Computed values

When AlBN<sub>2</sub> in R3 is calculated with r2SCAN+D4, the computed lowest direct bandgap is 2.647 eV.
When In<sub>2</sub>O<sub>5</sub>Sr<sub>2</sub> in Ima2 (lattice parameters set to Ba<sub>2</sub>In<sub>2</sub>O<sub>5</sub> values) is calculated with HSE06@PBE, the computed lowest direct bandgap is 2.092 eV.
When O<sub>10</sub>Ta<sub>3</sub>V in Pm ((001) biaxial strain, ε = +1.6%) is calculated with r²SCAN, the computed lowest direct bandgap is 1.819 eV.
We ran LDA on BrHg in I4/mmm and found that its computed lowest direct bandgap is 2.446 eV.
When Ge5SiN8 in R-3m is calculated with HSE, the computed lowest direct bandgap is 3.467 eV.
When CdSe<sub>2</sub>Te<sub>2</sub>Zn<sub>3</sub> in Pm ((001) biaxial strain, ε = -1.2%) is calculated with HSE06@PBE, the computed lowest direct bandgap is 1.406 eV.
When cubic F<sub>6</sub>K<sub>3</sub>Sc in Fm-3m is calculated with LDA, the computed lowest direct bandgap is 6.130 eV.
We ran HSE06@PBE on Ba<sub>2</sub>O<sub>6</sub>SnZr in P4/mmm and found that its computed lowest direct bandgap is 5.428 eV. When BaZr0.5Sn0.5O3 (alloy, Pm-3m) is measured, the band gap is 4.2 eV (UV-vis diffuse reflectance at room temperature).
We ran HSE on Cd<sub>2</sub>HgMg<sub>2</sub>S<sub>5</sub> in R3m and found that its computed lowest direct bandgap is 1.951 eV.
When GeO<sub>4</sub>Zr in Cmmm (uniaxial strain ∥ [100]: +1%) is calculated with mBJ, the computed lowest direct bandgap is 2.861 eV.
When Mg3Cd4HgSe8 in Pm (+2% biaxial strain in the (010) plane, other dimensions held) is calculated with WC, the computed lowest direct bandgap is 0.642 eV.
We ran HSE on Cl<sub>6</sub>Cs<sub>2</sub>Ti in Fm-3m (lattice parameters set to Cs<sub>2</sub>ZrCl<sub>6</sub> values) and found that its computed lowest direct bandgap is 3.647 eV.
We ran HSE06@PBE on Se in P3<sub>1</sub>21 (uniaxial strain ∥ [0001]: +0.5%) and found that its computed lowest direct bandgap is 1.034 eV. When unstrained Se (P3221) is measured, the smallest direct gap is 1.95 eV (at an unstated temperature).
When BiO<sub>4</sub>Se<sub>2</sub>Y<sub>3</sub> in Amm2 ((010) biaxial strain, ε = +0.5%) is calculated with r²SCAN, the computed lowest direct bandgap is 2.516 eV.
We ran GW (G0W0@PBE) on Br<sub>2</sub>CuLi in P-4m2 and found that its computed lowest direct bandgap is 3.124 eV.
We ran GW (G0W0@PBE) on GaP in R-3m and found that its computed lowest direct bandgap is 1.871 eV. As measured, GaP (zincblende, F-43m) has a smallest direct gap of 2.78 eV (300 K).